## Ta4In11Sc12RbSe36 (P-6m2, hexagonal)
r²SCAN+rVV10 results
volume: 27.6 Å³/atom

## KC3ON4H (Fdd2, orthorhombic)
r2SCAN meta-GGA results
volume: 11.8 Å³/atom

## Ta2Ti2C2Sb (P63/mmc, hexagonal)
r2SCAN meta-GGA results
volume: 14.3 Å³/atom

## Co24Mn5 (I-43m, cubic)
r2SCAN meta-GGA results
volume: 11.3 Å³/atom

## 4H hexagonal perovskite barium germanate
r2SCAN meta-GGA results
volume: 12.8 Å³/atom

## Mg2GeSiN4 (Pc)
r2SCAN meta-GGA results
volume: 11.2 Å³/atom

## InAsTe3 (P21/m, monoclinic)
r²SCAN+rVV10 results
volume: 30.1 Å³/atom

## TlFeCO6Te (P1, triclinic)
r²SCAN+U+rVV10 results
volume: 15.3 Å³/atom

## Hf2Sc3N (P63/mmc, hexagonal)
r2SCAN meta-GGA results
volume: 19.9 Å³/atom

## PtPd2Co2 (Cmcm, orthorhombic)
r2SCAN meta-GGA results
volume: 13.6 Å³/atom

## Ti2Mo2Rh2C2N (P63mc), no spin
r2SCAN meta-GGA results
volume: 11.6 Å³/atom

## HfTi3N4 (P63/mmc)
r2SCAN meta-GGA results
volume: 10.0 Å³/atom

## V2GaBa2O9 (P21/m, monoclinic)
r²SCAN+U results
volume: 14.7 Å³/atom

## La7Sc8ThO24 (Pm)
HSE06 hybrid DFT results
volume: 13.3 Å³/atom

## Cu3Nb4O12 (Im-3)
r2SCAN meta-GGA results
volume: 11.3 Å³/atom

## Ru3W (P63/mmc, hexagonal)
r2SCAN meta-GGA results
volume: 14.0 Å³/atom

## Re5GeB2 (I4/mcm, tetragonal)
r2SCAN meta-GGA results
volume: 12.4 Å³/atom

## CuIr (P-3m1, trigonal), no spin
r2SCAN meta-GGA results
volume: 13.1 Å³/atom

## θ-copper dialuminide
r2SCAN meta-GGA results
volume: 14.3 Å³/atom
experimental value: volume 14.96 Å³/atom (diffraction)

## SnMgLiNaSe4 (P21, monoclinic)
r²SCAN+rVV10 results
volume: 27.5 Å³/atom

## Hf4C2S3 (R3m, rhombohedral)
r2SCAN meta-GGA results
volume: 16.8 Å³/atom

## Ti3Fe2O8 (P43212, tetragonal)
r²SCAN+U results
volume: 11.7 Å³/atom

## Zr3O2 (R-3c, rhombohedral)
r2SCAN meta-GGA results
volume: 14.4 Å³/atom

## IrMnLiSb (F-43m, cubic)
r2SCAN meta-GGA results
volume: 15.4 Å³/atom